Simulation summary

formula & space group & case & method & result & expt. \\
\hline
K3O4F & I4/mmm & - & AM05 & N(E) within ~0.2 eV of EF 1.280 states/eV per atom & - \\
Al3Sr2Ge & P-6m2, No. 187 & - & r2SCAN meta-GGA & N(E) within ~0.2 eV of EF 0.418 states/eV per atom; direction-averaged Drude plasma frequency 3.429 eV; ħω_p,ab 4.030 eV; c-axis unscreened plasma energy 1.666 eV; ρ0λ averaged over transport directions 23.17 10⁻¹⁶ Ω m²; ρλ perpendicular to the c-axis 17.02 10⁻¹⁶ Ω m² & - \\
Bi2Ru2ZrHf & P-4m2, No. 115 & same cell size and shape as HfZrRu2Sb2 & DFT-LDA & N(E) within ~0.2 eV of EF 1.264 states/eV per atom & - \\
NbTaCSe2 & C2/m, No. 12 & - & HISS & N(E) within ~0.2 eV of EF 0.152 states/eV per atom & - \\
RuHf2N3 & Immm, No. 71 & - & GGA-PBEsol & N(E) within ~0.2 eV of EF 0.232 states/eV per atom; Voigt–Reuss–Hill shear modulus 81.20 GPa; E_VRH 222.8 GPa; Poisson's ratio (Hill) 0.372; polycrystalline longitudinal sound velocity 5.598 km s⁻¹; transverse wave speed cT in a polycrystalline solid 2.527 km s⁻¹ & - \\
Pd3PtGe2Si2 & Amm2, No. 38 & same cell size and shape as PtNi3Ge2Si2 & r2SCAN meta-GGA & N(E) within ~0.2 eV of EF 0.185 states/eV per atom & - \\
Si2Te & Cmcm & - & rVV10 & N(E) within ~0.2 eV of EF 0.180 states/eV per atom & - \\
MgPtCuSn & F-43m & - & MS2 & N(E) within ~0.2 eV of EF 0.250 states/eV per atom; mean magnitude of the group velocity on the Fermi surface 11.01 10⁵ m/s & - \\
Co2YP2 & I4/mmm, No. 139 & (100) in-plane biaxial strain of -2.4% & AM05 & N(E) within ~0.2 eV of EF 0.554 states/eV per atom; spin polarization ratio near the Fermi energy -17.98 %; highest spin moment of any atom 0.565 Bohr magnetons & - \\
La2Ni2I & P-6m2 & - & v2-sregTM & N(E) within ~0.2 eV of EF 0.967 states/eV per atom & - \\
AgMgSb & F-43m, No. 216 & - & r2SCAN-L & N(E) within ~0.2 eV of EF 0.146 states/eV per atom & - \\
Mn3Pt & Pm-3m & - & HISS & N(E) within ~0.2 eV of EF 0.271 states/eV per atom; spin polarization ratio near the Fermi energy -25.61 %; highest spin moment of any atom 3.898 Bohr magnetons & ordered moment 3 μB (for Mn, give or take 0.3, at 77 K, by neutron diffraction, on a powder) \\